DFT results

Calculations on ordered Cs0.5Li0.5Se (P63/mmc) with PET-OMat-S (machine-learned potential) yield an energy of formation of -0.67 eV/atom. Calculations on Al6N5P (Cm) with PBE yield an energy of formation of -1.08 eV/atom. With LDA, we obtain for ordered In0.75Ga0.25N (P3m1) (remark: doubtful: it includes the strain energy of another functional's geometry) an energy of formation of -0.46 eV/atom. With LDA, we obtain for NiPt5Co2Si8 (Cm) (remark: doubtful: it includes the strain energy of another functional's geometry) an energy of formation of -0.72 eV/atom. Calculations on ScAl2As3 (P-6m2) with MS2 (remark: doubtful: it includes the strain energy of another functional's geometry) yield an energy of formation of -0.62 eV/atom. With PBE, we obtain for Ni6PtPd (P4/mmm) (remark: doubtful: it includes the strain energy of another functional's geometry) an energy of formation of 0.00 eV/atom. Calculations on PbVCs2I6 (Fm-3m) with revPBE yield an energy of formation of -1.25 eV/atom. Experiment gives HfTiO4 (orthorhombic alpha-PbO2 type, disordered, Pbcn) a formation enthalpy of -2034 kJ/mol, or -3.513 eV/atom (powder, 298 K, oxide-melt solution calorimetry with tabulated oxide enthalpies). Calculations on ordered Hf0.5Ti0.5O2 (Pc) with SevenNet-l3i5 (machine-learned potential) (remark: doubtful) yield an energy of formation of -3.28 eV/atom. Calculations on Ge4SSe2Te (Pm) with vdW-DF-cx (remark: doubtful: it includes the strain energy of another functional's geometry) yield an energy of formation of -0.22 eV/atom. Calculations on AlW2Ti2C3 (P3m1) with r2SCAN yield an energy of formation of -0.50 eV/atom. With r2SCAN, we obtain for Sn2Cu3Ag3 (R-3m) (remark: doubtful: it includes the strain energy of another functional's geometry) an energy of formation of 0.13 eV/atom. With PW91, we obtain for a sheet of MgHgCl4 (remark: doubtful: it includes the strain energy of another functional's geometry) an energy of formation of -1.29 eV/atom. Measurements on NbSi2 (P6222) find a formation enthalpy of -161 kJ/mol, or -0.557 eV per atom (give or take 0.017, at 298 K). Calculations on NbSi2 (P6/mmm) with PBEsol yield an energy of formation of -0.19 eV/atom. With LDA, we obtain for NbWS3Te (P3m1) (remark: doubtful: it includes the strain energy of another functional's geometry) an energy of formation of -0.86 eV/atom. With r2SCAN, we obtain for ordered PbGe1.5Si1.5 (Cm) (remark: doubtful: it includes the strain energy of another functional's geometry) an energy of formation of 0.21 eV/atom. With SevenNet-l3i5 (machine-learned potential), we obtain for ZrHfSi2O8 (I-4m2) an energy of formation of -3.14 eV/atom. Calculations on Zn4SSe3 (Pm) with PBEsol yield an energy of formation of -0.69 eV/atom. With PBEsol, we obtain for ordered MnS0.5Te0.5 (Cm) an energy of formation of -0.26 eV/atom. With PBEsol, we obtain for beta-CdP2 an energy of formation of -0.11 eV/atom. Calculations on KYHf2O6 (P4/mmm) with r2SCAN (remark: doubtful: it includes the strain energy of another functional's geometry) yield an energy of formation of -3.53 eV/atom. Calculations on ψ-In2Au3 with revPBE (remark: doubtful: it includes the strain energy of another functional's geometry) yield an energy of formation of -0.18 eV/atom. With PBE, we obtain for Sn3SiC4 (P-43m) (remark: doubtful: it includes the strain energy of another functional's geometry) an energy of formation of 0.56 eV/atom. With PBEsol, we obtain for Sn5Ge2Si5 (Pmm2) an energy of formation of 0.12 eV/atom. Calculations on ordered MoSe1.25S0.75 (Cm) with rev-vdW-DF2 yield an energy of formation of -0.81 eV/atom. As measured, AlAs (F-43m) has a formation enthalpy of -27.8 kcal/mol (298 K). With PET-OMAD-S (machine-learned potential), we obtain for AlAs (Cmcm) an energy of formation of -0.23 eV/atom. Calculations on Ge2GaSbTe5 (R3m) with r2SCAN+rVV10 yield an energy of formation of -0.11 eV/atom. Calculations on AlAgAs2P2 (C2) with PBE (remark: doubtful: it includes the strain energy of another functional's geometry) yield an energy of formation of -0.09 eV/atom. Calculations on Pb2ZrBa3O9 (P4/mmm) with r2SCAN (remark: doubtful: it includes the strain energy of another functional's geometry) yield an energy of formation of -2.47 eV/atom. As measured, GaCuSe2 (I-42d) has a formation enthalpy of -316.6 kJ/mol. With LDA, we obtain for GaCuSe2 (P3m1) (remark: doubtful: it includes the strain energy of another functional's geometry) an energy of formation of -0.29 eV/atom. Calculations on ReNiSr2O6 (Fm-3m) with PBEsol (remark: doubtful) yield an energy of formation of -2.24 eV/atom. With r2SCAN, we obtain for PtReS4 (P2/m) (remark: doubtful: it includes the strain energy of another functional's geometry) an energy of formation of -0.30 eV/atom. Calculations on Al3Ga3InP7 (Cm) with PBE (remark: doubtful: it includes the strain energy of another functional's geometry) yield an energy of formation of -0.47 eV/atom.